perovskite GdCrO3: theory against experiment

### Band gap
| source | value | notes |
|---|---|---|
| lab | 3.21 eV | optical gap, from a Tauc plot for a direct gap, at an unstated temperature, by diffuse reflectance, on a powder |
| r2SCAN+U | 2.95 eV | calculated |
| r2SCAN+U+rVV10 | 2.96 eV | calculated |
| hybrid DFT (HSE06) | 4.41 eV | calculated |
| PBE+U | 2.09 eV | calculated |
| BEEF-vdW | 1.56 eV | calculated |
| DFT (PBE) | 1.45 eV | calculated |
| DFT (r2SCAN) | 2.49 eV | calculated |

### Static dielectric constant
| source | value | notes |
|---|---|---|
| lab | 27.1 | polycrystal, impedance spectroscopy |
| r2SCAN+U and HSE06 | 17 | calculated |

### Density
| source | value | notes |
|---|---|---|
| lab | 7.662 g/cm³ | perovskite, from unit-cell volume |
| r2SCAN+U+rVV10 | 7.7 g/cm³ | calculated |
| DFT (r2SCAN) | 7.67 g/cm³ | calculated |
| r2SCAN+U | 7.63 g/cm³ | calculated |
| DFT (PBE) | 7.55 g/cm³ | calculated |
| BEEF-vdW | 7.4 g/cm³ | calculated |
| PBE+U | 7.41 g/cm³ | calculated |

### Curie-Weiss temperature
| source | value | notes |
|---|---|---|
| lab | -20 K | magnetic susceptibility |
| DFT (r2SCAN) | -79 K | calculated |

### Volume
| source | value | notes |
|---|---|---|
| lab | 11.13 Å³/atom | diffraction |
| DFT (PBE) | 11.32 Å³/atom | calculated |
| r2SCAN+U+rVV10 | 11.09 Å³/atom | calculated |
| r2SCAN+U | 11.19 Å³/atom | calculated |
| PBE+U | 11.53 Å³/atom | calculated |
| DFT (r2SCAN) | 11.15 Å³/atom | calculated |
| BEEF-vdW | 11.54 Å³/atom | calculated |